DFT (r2SCAN) predicts that K2NiF4-type Ba2ZrO4 has a mass per unit volume of 6.016 g/cm^3, an avg. NN distance r_NN of 2.256 Å, a unit-cell parameter a of 4.197 Å, a length of lattice vector c of 13.47 Å and a mean Zr-site bond distance (CN = 6) of 2.106 Å. As measured, Ba2ZrO4 (I4/mmm) has a = 4.205, c = 13.587 Å (diffraction).

DFT (PBEsol) predicts that tetragonal LiBGeO4 (I-4) (+1.6% biaxial strain in the (001) plane, other dimensions held) has an E_strained − E_unstrained of 2.540 meV per atom and a mean in-plane normal stress in the tension-positive convention of 3.057 GPa.